Calculated properties

With hybrid DFT (HSE06), we obtain for NbV3Mo2Si2 (Pmm2) (+1% uniaxial strain along [010]) a volume of 13.9 Å³/atom.
With DFT (r2SCAN), we obtain for Hg2Cd3Te5 (R3m) (+2% biaxial strain in the (11-20) plane) a volume of 36.2 Å³/atom.
Calculations on ZnInPO (Pmc21) (-1.5% uniaxial strain along [100]) with DFT-PBEsol yield a volume of 17.6 Å³/atom.
With DFT (r2SCAN), we obtain for NaZrPO5 (C2/c) a volume of 12.8 Å³/atom.
Calculations on Au6In5Bi (R32) (+3% uniaxial strain along [1-100]) with hybrid DFT (HSE06) yield a volume of 23.1 Å³/atom.
With DFT-PBEsol, we obtain for CdMoN₂ (P6₃mc, no. 186) ([0001] axis strained uniaxially by -1.5%) a volume of 11.6 Å³/atom.
Calculations on CuSn3O4 (P4mm) with rev-vdW-DF2 yield a volume of 16.8 Å³/atom.
With DFT-PBEsol, we obtain for LuCoGaO₄ (Cm, no. 8) (under 12 GPa pressure) a volume of 11.1 Å³/atom.
Measurements on V (Im-3m) find a volume of 13.86 Å³/atom (diffraction). Calculations on V (Pm3̄n, no. 223) with DFT (r2SCAN) yield a volume of 13.6 Å³/atom.
With MACE-MPA-0 (machine-learned potential), we obtain for CsNaPdSe2 (Imm2) a volume of 30.3 Å³/atom.
Calculations on AgCo₄NiGa₂ (R3̄m, no. 166) with SevenNet-l3i5 (machine-learned potential) yield a volume of 12.5 Å³/atom.
With DFT (r2SCAN), we obtain for Ga₆AsSb₅ (Pmm2, no. 25) a volume of 27.8 Å³/atom.
Calculations on Cr₃Pd₄ (I4/mmm, no. 139) with DFT-PBEsol yield a volume of 13.1 Å³/atom.
Calculations on CaCdPH (P6₃mc, no. 186) (-2% biaxial strain parallel to (0001)) with PET-OMat-S (machine-learned potential) yield a volume of 18.9 Å³/atom.
With OFR2, we obtain for Mn₂FeSi (F4̄3m, no. 216) (remark: doubtful) a volume of 10.6 Å³/atom.
Calculations on ordered Zn₀.₂₅Hg₀.₇₅P₂ (C2/m, no. 12) (+0.75% biaxial strain parallel to (100)) with r2SCAN+D3(BJ) (remark: doubtful: a label or description may not fit the structure that was computed) yield a volume of 20.1 Å³/atom.
With DFT (r2SCAN), we obtain for CaGdIrPt (Amm2) a volume of 22.2 Å³/atom.
In the lab, CF5NS2 (P-1) at ambient pressure shows a volume of 15.72 Å³/atom (diffraction). With HSE06+D3, we obtain for CF5NS2 (P-1) (at 6 GPa) a volume of 11.9 Å³/atom.
With DFT-PBEsol, we obtain for Ca4Ga6O12S (I-43m) a volume of 17.0 Å³/atom.
With hybrid DFT (HSE06), we obtain for ScGaSi2 (P-3m1) a volume of 17.7 Å³/atom.
With MS1, we obtain for Nb₂MoAl (Pm3̄m, no. 221) a volume of 16.8 Å³/atom.
With PET-OMat-S (machine-learned potential), we obtain for HgGa₄As₄S (R3m, no. 160) (-2.4% biaxial strain parallel to (101̄0)) a volume of 23.6 Å³/atom.
With DFT (r2SCAN), we obtain for Ti₇Te (Fm3̄m, no. 225) (under 9 GPa pressure) a volume of 16.3 Å³/atom.
With r2SCAN+rVV10, we obtain for HfPt2Se6 (C2/m) a volume of 23.0 Å³/atom.